Calculated properties

Task: estimate the r²SCAN result for La₆N₅F (C2/m).
Answer: width of the hyperbolic frequency range 0.00 eV and average imaginary part of the interband relative permittivity (800–2500 nm) 2.0

Q: What does r²SCAN give for LaMn2C2 (Fddd)?
A: The mean Bader basin volume V_Bader of La is 19.7 Å3, the mean Bader basin volume V_Bader of Mn is 10.1 Å3 and the mean Bader basin volume V_Bader of C is 12.7 Å3.

Task: estimate the r²SCAN+U result for ZnCoP₂O₇ (P2₁/c).
Answer: magnetic moment per atom 0.00 μB per atom

Q: What does r²SCAN shifted to the HSE06 gap give for the beryllium aluminum oxide BeAl₂O₄ (Pnma)?
A: The lowest photon energy with direct absorption coefficient α_dir ≥ 1 μm⁻¹ is 8.37 eV, the calculated offset of the absorption onset above the band gap is 0.04 eV, the lowest photon energy with direct absorption coefficient α_dir ≥ 10 μm⁻¹ is 8.94 eV, the direct contribution to the absorption coefficient at 589 nm is 0.00 per μm and the ideal solar cell efficiency η (thickness L = 0.5 μm, direct absorption) is 0.0 %.

Q: What does r²SCAN+rVV10 give for the strontium yttrium uranium phosphide Sr₃Y₂UP₆ (C2/m)?
A: The valence-band hole effective mass at an angle of 12° to the reciprocal axis a* is 0.81 m_e, the m* of holes at 12° from the c-axis is 1.8 m_e and the hole effective mass along the b axis is 2.6 m_e.

Task: estimate the r²SCAN result for K₂Ga₂O(BO₃)₂ (P321).
Answer: volume 14.2 A^3/atom
When it is measured, the volume is 14.15 Å³/atom (diffraction).

Q: What does r²SCAN give for Ti2Pd3Pt (Cmmm) (remark: metallic, and in good metals electrons carry most of the heat)?
A: The ratio of bulk modulus to shear modulus is 2.38, the longitudinal wave velocity is 5.21 km s⁻¹, the shear-wave speed c_s is 2.70 km s⁻¹, the mean sound speed is 3.03 km s⁻¹, the Debye temperature θ_D is 365 K and the κ_L,min is 0.97 W/(m K).

Task: estimate the r²SCAN result for the Y-Ta-Fe compound YTa₂Fe₃ (P4/mmm).
Answer: magnetic moment per atom 0.18 μB per atom